Rb2SiAsP (Ima2)
functional: mTASK
calculated E_gap: 2.81 eV

Sn2TiMnLa (I-4m2)
functional: MS-PBEl
remark: doubtful
magnetic moment: 0.39 μ_B/atom

SnMoO2 (P3m1)
functional: r²SCAN+rVV10
density of electronic states g(E) within roughly 0.2 eV on either side of the Fermi level: 0.427 states/eV per atom
avg. Fermi velocity vF: 6.048 10⁵ m/s

ordered WTiS0.5Te3.5 (P3m1)
functional: rev-vdW-DF2
average volume per atom: 25.1 Å3/atom

Na3Ba3As2Bi (P-62m), P = 1.5 GPa
functional: r²SCAN
average volume per atom: 30.8 Å3/atom

TiAlLiSe4 (I-4)
functional: CAM-B3LYP
energy at which optical absorption first reaches 10 per micrometre: 5.678 eV
reflectivity at 589 nm: 12.64 %
refractive index n (λ = 589 nm): 2.103
absorption index k at 589 nm: 0.000
refractive index n (λ = 193 nm): 2.882
absorption index k at 193 nm: 0.867

C6H6AlIO2 (P-1)
functional: r²SCANh
calculated minimum direct band gap: 4.120 eV

BiCuO2 (Immm)
functional: r²SCAN+rVV10
E − E(Pma2): -180.9 meV atom⁻¹

Co7Mo (P-6m2)
functional: HSE06
remark: doubtful: the run may have ended in a false, metastable or unconverged electronic or spin state; without LO-TO splitting
ω_max(Γ): 346 1/cm

1T-TiSe2 (P-3m1), P = 0.5 GPa
functional: rVV10
elastic stiffness constant C13: 20.05 GPa
elastic stiffness constant C33: 55.54 GPa
elastic stiffness constant C44: 15.57 GPa
Hill-averaged Poisson ratio: 0.255
measured: TiSe2 (P-3m1) at ambient pressure: C33 39 GPa; TiSe2 (trigonal, P-3m1) at ambient pressure: C44 14.3 GPa (single crystal, inelastic neutron scattering)

Bi2ScHf3 (P-4m2)
functional: HSE06
calculated E_gap: 0.00 eV

CdBe2Se3 (Cc), cell parameters taken from Be2ZnSe3
functional: PBEsol0
calculated minimum direct band gap: 4.130 eV

In7P2As3Sb2 (Cm)
functional: PET-OMat-S (machine-learned potential)
minimum optical phonon frequency ω_min at the Γ point (imaginary modes negative): 32.35 1/cm

ZrSnPtSe6 (P3m1)
functional: rVV10
heat of formation: -0.65 eV atom⁻¹

Ni2TiSc (P4/mmm)
functional: PET-OMat-S (machine-learned potential)
Hill-averaged shear modulus GH: 42.04 GPa
modulus of elasticity (Hill average): 113.1 GPa
elastic stiffness constant C11: 170.0 GPa
elastic stiffness constant C12: 100.7 GPa
elastic stiffness constant C13: 95.82 GPa
elastic stiffness constant C33: 175.7 GPa

VCo2Si2 (I4/mmm)
functional: MS1
average volume per atom: 12.1 Å3/atom

In6BP2Sb5 (R3m)
functional: vdW-DF2
remark: doubtful: it includes the strain energy of another functional's geometry
heat of formation: 0.17 eV atom⁻¹

Ni5IrTaTi (Pmm2)
functional: HSE12
average volume per atom: 12.1 Å3/atom

C8H10 (P21/c), P = 4 GPa
functional: revTPSS
calculated E_gap: 4.08 eV

C6H3F3 (C2/c)
functional: rVV10
remark: doubtful
hole effective mass (harmonic mean over directions): 4.935 m_e

Al2GaN2As (P3m1)
functional: r²SCAN
unit-cell edge length a: 3.372 Å
cell parameter along the c axis: 16.95 Å
theoretical density: 4.510 g/cm³
⟨dNN⟩: 2.010 Å

SnPb4Se2Te3 (R3m), P = 2 GPa
functional: PBEsol
average volume per atom: 29.7 Å3/atom

AlB2-type YB2
functional: PET-OMat-S (machine-learned potential)
bulk modulus B: 150 GPa

AgHfSi2 (P4/nmm)
functional: PBEsol
bulk modulus B: 136 GPa